Simulation summary

| formula | symmetry | system | experimental value | theory | remark | result |
|---|---|---|---|---|---|---|
| HgGaAlTe4 | I-4 | - | - | HSE06 | - | calculated widest gap near the Fermi level 1.888 eV; calculated gap between filled and empty levels 1.888 eV |
| InGaS2Se | Cm | - | - | AK13 | - | calculated widest gap near the Fermi level 1.624 eV; calculated gap between filled and empty levels 1.624 eV |
| CaMnF6 | Fm-3m | Fe-on-Mn substitution, on 1 of 4 sublattice sites | - | HSE06 | doubtful: the run may have ended in a false, metastable or unconverged electronic or spin state | calculated widest gap near the Fermi level 3.477 eV; calculated gap between filled and empty levels 3.477 eV; net spin moment of the cell 11 μB; largest spin moment on one atom 2.863 μB |
| Cu2ZnSiSe4 | Pmn21 | - | band gap = 2.2 eV (orthorhombic, wurtzite-derived) | DD-PBE0 | - | calculated widest gap near the Fermi level 1.418 eV; calculated gap between filled and empty levels 1.418 eV |
| stannite Cu2HgSiTe4 | - | - | - | B3LYP | - | calculated widest gap near the Fermi level 1.257 eV; calculated gap between filled and empty levels 1.257 eV |
| delafossite CuGaO2 | R-3m | Mo-on-Cu substitution, doped with 14.3% molybdenum | undoped CuGaO2 (R-3m): band gap = 2.55 eV (powder, optical absorption) | HSE06 | - | calculated widest gap near the Fermi level 0.912 eV; calculated gap between filled and empty levels 0.912 eV; net spin moment of the cell 5 μB |
| wurtzite ZnS | P63mc | Si substituting for Zn, 1 in 18 | undoped ZnS (P63mc): band gap = 3.87 eV | r2SCAN | - | calculated widest gap near the Fermi level 1.356 eV; calculated gap between filled and empty levels 1.356 eV |
| Cd2Hg5Te7 | I-4m2 | neutral missing Cd atom, 28 atoms per supercell | - | HISS | doubtful: the moment doesn't fit the electron count, so bands are partly filled on this k-mesh | calculated widest gap near the Fermi level 0.385 eV; calculated gap between filled and empty levels 0.000 eV; net spin moment of the cell 0.750 μB; largest spin moment on one atom 0.229 μB |
| Al2BPAs2 | P3m1 | Cd-on-Al substitution (next to 3 As and 1 P), on 1 of 8 sublattice sites | - | r2SCAN | - | calculated widest gap near the Fermi level 0.294 eV; calculated gap between filled and empty levels 0.000 eV |
| Pb7S2Te5 | P-1 | - | - | r²SCANh | - | calculated widest gap near the Fermi level 1.248 eV; calculated gap between filled and empty levels 1.248 eV |
| LaGe2NbO8 | I-4 | Sr substituting for La, 1 in 4 | - | HSE06 | - | calculated widest gap near the Fermi level 4.020 eV; calculated gap between filled and empty levels 0.000 eV |
| Ag2B2MnO6 | R-3 | - | - | DD-RSH-CAM | - | calculated widest gap near the Fermi level 2.921 eV; calculated gap between filled and empty levels 2.921 eV; largest spin moment on one atom 3.316 μB |
| Zn3V2O8 | Cmce | - | band gap = 2.96 eV (powder, UV-vis absorption edge with integrating sphere) | N12 | - | calculated widest gap near the Fermi level 2.763 eV; calculated gap between filled and empty levels 2.763 eV |
| MgCrP2O7 | C2 | neutral missing O atom (site 4 of 4), 33 atoms per supercell | - | TASK | doubtful | calculated widest gap near the Fermi level 2.553 eV |
| MnTiF6 | R-3 | neutral missing F atom, 32 atoms per supercell | - | DD-r²SCANH | doubtful | calculated widest gap near the Fermi level 2.568 eV |
| Cd3ZnSn2O8 | Imm2 | - | - | HSE06 | - | calculated widest gap near the Fermi level 2.016 eV; calculated gap between filled and empty levels 2.016 eV |